We ran AM05 on the (010) surface of NaLiGa8 (C2/m) (4.2 Å film) and found that its calculated band-gap energy is 0.00 eV.

When sodium plumbite (Na2PbO2) (P2_12_12_1) is calculated with GGA-PBE, the calculated band-gap energy is 2.22 eV.

When SnCSi6 (P-42m) is calculated with r²SCAN, the calculated band-gap energy is 0.00 eV.

We ran HSE on a (11-20) slab of alane (AlH3) (R-3c) (film thickness 6.6 Å) and found that its calculated band-gap energy is 3.36 eV. Experimentally, bulk AlH3 (R-3c) has an optical gap of 3.72 eV (powder, UV-vis diffuse reflectance absorption edge).